crystal & space group & case & functional & remark & result & observed \\
\hline
NiSO4 & Cmcm & - & r2SCAN0 & - & local spin moment on Ni 1.77 μB & ordered moment 2.1 μB (CrVO4 type, for Ni, neutron diffraction) \\
B2 AgLa & - & - & SCAN & - & mean atomic volume 27.4 A^3/atom & volume 26.58 Å³/atom (diffraction) \\
Ba$_3$Dy$_2$P$_4$S$_{16}$ & Pbcn, no. 60 & structure from r2SCAN relaxation & TASK & 4f levels left out & calculated electronic band gap 3.38 eV & - \\
2H-tin(IV) sulfide & P$\bar{3}$m1, no. 164 & - & optB88-vdW, Reuss's bound, as under hydrostatic pressure & - & bulk elastic modulus 26 GPa & bulk modulus 29 GPa (berndtite, single crystal, isothermal, linear P-V fit to 5 GPa, static compression) \\
calcium gallate & Pna2$_1$, no. 33 & - & B3LYP & - & lattice parameter a 10.410 Å; cell parameter along the b axis 7.856 Å; unit-cell parameter c 9.267 Å & a = 10.189, b = 7.725, c = 9.032 Å (diffraction, on the paper's own axes) \\
HgCr2S4 & Fd-3m & - & r2SCAN & the highest polar mode's & transverse optical phonon frequency at the Γ point 358 cm^-1 & - \\
delafossite AgInO2 & R-3m & - & rev-vdW-DF2 & - & lattice parameter a 3.305 Å; unit-cell parameter c 18.993 Å & a = 3.276, c = 18.875 Å (3-layer polytype, powder X-ray diffraction) \\
Ba$_5$In$_4$S$_7$Te$_4$ & Imm2, no. 44 & - & PBEsol & - & formation energy -1.32 eV atom⁻¹ & - \\
tetrapotassium hexaniobate & Pna2$_1$, no. 33 & - & r2SCAN+D4 & - & highest vibrational frequency at Γ including longitudinal-transverse optical splitting 942 cm^-1 & - \\
zinc chromite & Fd$\bar{3}$m, no. 227 & - & BEEF-vdW & - & shear modulus (isotropic average) 68.4 GPa; tensile modulus (isotropic) 181 GPa; isotropic transverse contraction ratio 0.321; C11 242 GPa; C12 131 GPa; C13 131 GPa & - \\
tetragonal sodium thioantimonate & P$\bar{4}$2$_1$c, no. 114 & - & B3LYP & - & mean atomic volume 27.1 A^3/atom & volume 23.39 Å³/atom (diffraction) \\
aluminate sodalite Al$_6$Ca$_4$O$_{16}$W & I$\bar{4}$3m, no. 217 & - & r2SCAN & - & shear modulus (isotropic average) 36.7 GPa; tensile modulus (isotropic) 96.8 GPa; isotropic transverse contraction ratio 0.318; C11 114 GPa; C12 75.9 GPa; C13 75.9 GPa & - \\
cubic gallium(III) arsenide & - & structure from r2SCAN relaxation & DD-r2SCANH with spin-orbit coupling & - & calculated smallest direct gap 1.26 eV & band gap 1.42 eV (zincblende, 298 K) \\
CsCl-type TlBr & Pm-3m & on the r2SCAN+rVV10 structure & G0W0@PBE & - & calculated smallest direct gap 3.03 eV & smallest direct gap 3.05 eV (optical) \\
tantalum nickel sulfide & Cmcm, no. 63 & - & OFR2 & - & mean atomic volume 20.0 A^3/atom & - \\
filled skutterudite CeOs$_4$P$_{12}$ & - & - & PBE & - & lattice parameter a 8.119 Å & a = 8.063 Å (X-ray diffraction) \\
I$_3$KO$_{13}$V$_2$ & Ima2, no. 46 & - & r2SCAN+D3 & - & formation energy -1.28 eV atom⁻¹ & - \\
Hg3Se2Br2 & C2/m & - & BEEF-vdW & - & calculated smallest direct gap 1.45 eV & band gap 2.22 eV (direct) \\
CsCl-type ammonium chloride & P$\bar{4}$3m, no. 215 & - & PBE+D3 & - & formation energy -0.68 eV atom⁻¹ & NH4Cl (solid, Pm-3m): formation enthalpy -315 kJ/mol (298 K) \\
chalcopyrite-type zinc tin phosphide & - & - & revPBE & - & bulk elastic modulus 61 GPa & bulk modulus 69.4 GPa (chalcopyrite, 298 K) \\
Heusler Co$_2$GeMn & - & - & MACE-MPA-0 (a learned potential that was trained on PBE), at its own relaxed structure and not DFT's & - & mean atomic volume 11.8 A^3/atom & - \\
niningerite (magnesium sulphide) & - & - & BEEF-vdW & - & formation energy -1.48 eV atom⁻¹ & formation enthalpy -348 kJ/mol, or -1.8 eV/atom (niningerite, 298.15 K) \\
AlB2-type titanium diboride & - & - & rVV10 & - & shear modulus (isotropic average) 252 GPa; tensile modulus (isotropic) 567 GPa; isotropic transverse contraction ratio 0.124; C11 642 GPa; C12 68.8 GPa; C13 107 GPa & shear modulus 241 GPa (ceramic, ultrasonic velocity), Young's modulus 570 GPa (ceramic, commercial tile, manufacturer's static value), Poisson's ratio 0.11 (298 K), C11 654.4 GPa (single crystal, 300 K), C12 48 GPa (single crystal, dynamic resonance), C13 98.4 GPa (single crystal, 300 K, rectangular parallelepiped resonance) \\
lanthanum lutetium selenide La$_3$LuSe$_6$ & Pnnm, no. 58 & - & BEEF-vdW & - & lattice parameter a 14.865 Å; cell parameter along the b axis 17.904 Å; unit-cell parameter c 4.212 Å & a = 14.62, b = 17.574, c = 4.154 Å (193 K, diffraction, on the paper's own axes) \\